{"formula": "Ti2MnNi2CoAl2", "sg": "P-4m2", "case": "on the lattice of Ti2MnRh2CoAl2", "xc": "HISS", "calculated E_g [eV]": 0.00}
{"formula": "Zn4PbGeO8", "sg": "No. 12", "xc": "PBEsol", "calculated E_g [eV]": 0.42}
{"formula": "Cs2MgSnSe4", "sg": "No. 121", "xc": "B1WC", "calculated E_g [eV]": 2.91}
{"formula": "CoTeCl", "sg": "No. 2", "case": "fixed CoSeCl cell", "xc": "DD-RSH-CAM", "calculated E_g [eV]": 1.53}
{"formula": "ilmenite-type ZnSnO3", "sg": "R-3", "xc": "HSE06", "calculated E_g [eV]": 3.37, "experiment": "optical gap 3.7 eV (at an unstated temperature, by optical absorption)"}
{"formula": "In3Ga4P6As", "sg": "No. 160", "xc": "HSE06", "calculated E_g [eV]": 1.56}
{"formula": "C7H7NO2S4", "sg": "No. 14", "case": "P = 2 GPa", "xc": "MGGAC", "calculated E_g [eV]": 1.67}
{"formula": "HgZnSe2", "sg": "R3m", "xc": "PBEsol", "calculated E_g [eV]": 0.00}
{"formula": "MnFe7", "sg": "No. 139", "xc": "OFR2", "calculated E_g [eV]": 0.00}
{"formula": "WVS4", "sg": "No. 8", "xc": "r²SCAN+rVV10", "calculated E_g [eV]": 0.00}
{"formula": "InAl3N3Sb", "sg": "No. 156", "xc": "r²SCAN+rVV10", "calculated E_g [eV]": 0.00}
{"formula": "TeCl4", "sg": "I41/amd", "xc": "PBE0@PBE", "calculated E_g [eV]": 4.69}